| Formula | Space group | Case | experiment | Theory | Result |
|---|---|---|---|---|---|
| Mg₂Fe₂AuGa₇ | C2/c | - | - | GGA-PBE | a-axis lattice constant 9.093 Å; b-axis lattice constant 9.590 Å; unit-cell parameter c 9.671 Å; conventional unit-cell parameter β 91.70 ° |
| TiNbSi₄ | Pmma | - | - | r²SCAN | a-axis lattice constant 3.573 Å; b-axis lattice constant 3.531 Å; unit-cell parameter c 13.83 Å; density 4.816 g/cc; avg. NN distance r_NN 2.502 Å; shortest Si nearest-neighbour distance 2.383 Å |
| Ta₂W₃MoN₆ | Amm2 | - | - | GGA-PBE | a-axis lattice constant 5.776 Å; b-axis lattice constant 2.901 Å; unit-cell parameter c 15.09 Å; density 14.36 g/cc; avg. NN distance r_NN 2.199 Å; shortest N nearest-neighbour distance 2.180 Å |
| PtNiGe | Pm | -1.6% biaxial strain in the (010) plane | - | GGA-PBE | a-axis lattice constant 6.393 Å; b-axis lattice constant 3.729 Å; unit-cell parameter c 7.224 Å; density 12.59 g/cc; avg. NN distance r_NN 2.387 Å; shortest Ge nearest-neighbour distance 2.281 Å |
| V₃As₂O₈ | P1̄ | - | - | PBE+U | a-axis lattice constant 5.258 Å; b-axis lattice constant 5.416 Å; unit-cell parameter c 6.224 Å |
| Ba₃Ag₂ | R3̄ | - | - | GGA-PBEsol | a-axis lattice constant 10.32 Å; unit-cell parameter c 18.99 Å; density 5.356 g/cc; avg. NN distance r_NN 3.234 Å; shortest Ba nearest-neighbour distance 3.363 Å; maximum distance from Ba to its first-shell neighbors 4.040 Å |
| 1T-HfS2 | P-3m1 | - | a = 3.64, c = 5.84 Å (hexagonal), density 6.03 g/cm³ | PBE+D3(BJ) | a-axis lattice constant 3.606 Å; unit-cell parameter c 5.768 Å; density 6.203 g/cc; avg. NN distance r_NN 2.541 Å; shortest distance between hafnium and a neighbouring atom 2.541 Å |
| SnTiN₂ | R3̄m | - | - | GGA-PBEsol | a-axis lattice constant 3.088 Å; unit-cell parameter c 17.49 Å; density 6.713 g/cc; avg. NN distance r_NN 2.208 Å; shortest Sn nearest-neighbour distance 2.542 Å; maximum distance from Sn to its first-shell neighbors 2.542 Å |
| CoNbO4 | Cmmm | at 15 GPa | - | GGA-PBEsol | a-axis lattice constant 6.209 Å; b-axis lattice constant 6.272 Å; unit-cell parameter c 2.933 Å; density 6.276 g/cc; avg. NN distance r_NN 1.865 Å; shortest Co nearest-neighbour distance 1.835 Å |
| NiAgCu₂ | P2₁/m | - | - | GGA-PBEsol | a-axis lattice constant 4.546 Å; b-axis lattice constant 2.639 Å; unit-cell parameter c 8.496 Å; density 9.731 g/cc; avg. NN distance r_NN 2.507 Å; conventional unit-cell parameter β 100.5 ° |
| Fe₂PdNi | P4/mmm | - | - | GGA-PBEsol | a-axis lattice constant 3.615 Å; unit-cell parameter c 3.677 Å; density 9.567 g/cc; avg. NN distance r_NN 2.556 Å; shortest Fe nearest-neighbour distance 2.556 Å; maximum distance from Fe to its first-shell neighbors 2.578 Å |
| Sn4Si4C5Ge3 | P3m1 | at 6 GPa | - | rev-vdW-DF2 | a-axis lattice constant 3.379 Å; unit-cell parameter c 26.27 Å; density 5.530 g/cc; avg. NN distance r_NN 2.075 Å; shortest C nearest-neighbour distance 1.822 Å; maximum distance from C to its first-shell neighbors 2.141 Å |
| Y₂Fe₁₇C₃ | R3̄m | - | - | GGA-PBEsol | a-axis lattice constant 8.469 Å; unit-cell parameter c 12.27 Å; density 7.602 g/cc; avg. NN distance r_NN 2.029 Å |
| CaAl2HfO6 | R32 | - | - | r²SCAN | a-axis lattice constant 5.196 Å; unit-cell parameter c 12.52 Å; density 6.273 g/cc; avg. NN distance r_NN 1.929 Å; shortest O nearest-neighbour distance 1.847 Å; maximum distance from O to its first-shell neighbors 2.032 Å |
| NaMnF₄ | Cmmm | - | - | GGA-PBEsol | a-axis lattice constant 6.784 Å; b-axis lattice constant 7.125 Å; unit-cell parameter c 3.188 Å; density 3.317 g/cc; avg. NN distance r_NN 1.955 Å |
| Al₃B₅N₈ | Pmm2 | 3 GPa | - | rev-vdW-DF2 | a-axis lattice constant 5.436 Å; b-axis lattice constant 5.854 Å; unit-cell parameter c 4.817 Å; density 2.676 g/cc; avg. NN distance r_NN 1.515 Å; shortest B nearest-neighbour distance 1.383 Å |
| thortveitite-type In₂Ge₂O₇ | - | uniaxially strained by -0.5% along [001] | In2Ge2O7 (C2/m): a = 6.647, b = 8.773, c = 4.918 Å (300 K, X-ray diffraction, on the paper's own axes) | GGA-PBEsol | a-axis lattice constant 6.663 Å; b-axis lattice constant 8.887 Å; unit-cell parameter c 4.936 Å; density 5.658 g/cc; avg. NN distance r_NN 1.823 Å; shortest In nearest-neighbour distance 2.125 Å |
| AsI3 | R-3 | - | a = 7.215, c = 21.468 Å, density 4.63 g/cm³ (rhombohedral) | r²SCAN+D3(BJ) | a-axis lattice constant 7.193 Å; unit-cell parameter c 20.66 Å; density 4.904 g/cc; avg. NN distance r_NN 2.669 Å; shortest As nearest-neighbour distance 2.669 Å; maximum distance from As to its first-shell neighbors 3.211 Å |
| Sn₄S₇Se | R3m | (0001)-plane biaxial strain: +1.2% | - | GGA-PBEsol | a-axis lattice constant 7.483 Å; unit-cell parameter c 17.80 Å; density 4.490 g/cc; avg. NN distance r_NN 2.587 Å; shortest Se nearest-neighbour distance 2.703 Å; maximum distance from Se to its first-shell neighbors 2.703 Å |
| SrCdZnAs₂ | P3m1 | (0001)-plane biaxial strain: +3% | - | GGA-PBEsol | a-axis lattice constant 4.450 Å; unit-cell parameter c 7.110 Å; density 5.656 g/cc; avg. NN distance r_NN 2.760 Å; shortest Sr nearest-neighbour distance 3.140 Å; maximum distance from Sr to its first-shell neighbors 3.178 Å |
| In₃P₂Sb | P3m1 | (0001)-plane biaxial strain: +2% | - | GGA-PBEsol | a-axis lattice constant 4.378 Å; unit-cell parameter c 10.44 Å; density 5.058 g/cc; avg. NN distance r_NN 2.594 Å; shortest P nearest-neighbour distance 2.537 Å; maximum distance from P to its first-shell neighbors 2.632 Å |
| CrMnP₂S₆ | C2 | (001)-plane biaxial strain: +1% | - | rev-vdW-DF2 | a-axis lattice constant 5.955 Å; b-axis lattice constant 10.32 Å; unit-cell parameter c 6.531 Å; density 3.134 g/cc; avg. NN distance r_NN 2.159 Å; shortest P nearest-neighbour distance 2.077 Å |
| Se | P3₁21 | - | a = 4.364, c = 4.959 Å (hexagonal, 299 K, X-ray diffraction), density 4.79 g/cm³ (metallic, 298 K) | PBE+D3(BJ) | a-axis lattice constant 4.061 Å; unit-cell parameter c 5.134 Å; density 5.365 g/cc; avg. NN distance r_NN 2.444 Å; shortest Se nearest-neighbour distance 2.444 Å; maximum distance from Se to its first-shell neighbors 2.444 Å |
| CuPt-ordered Ga₂AsSb | - | - | - | GGA-PBEsol | a-axis lattice constant 4.167 Å; unit-cell parameter c 20.44 Å; density 5.447 g/cc; avg. NN distance r_NN 2.503 Å; shortest Sb nearest-neighbour distance 2.591 Å; maximum distance from Sb to its first-shell neighbors 2.647 Å |